* ordered Zr₀.₂₅Ti₀.₇₅Te₂, Te-site As (As_Te) (next to 3 Ti) in a sheet, substituted fraction x = 1/24: DFT-r2SCAN cell parameter a 7.705 Å, out-of-plane distance between the outermost atoms 3.497 Å, average nearest-neighbor distance at the 3-coordinate dopant site 2.502 Å, relative variation of the area per atom 0.067 %
* orthorhombic KIO₂F₂ (Pca2₁, orthorhombic): DFT-HSE06 cell parameter a 8.513 Å, b 6.034 Å, c-axis lattice parameter 8.543 Å, density 3.572 g/cm^3, mean nearest-neighbour distance 2.003 Å, minimum distance between any two atoms 1.773 Å; vs measured: a = 8.394 Å (on the paper's own axes)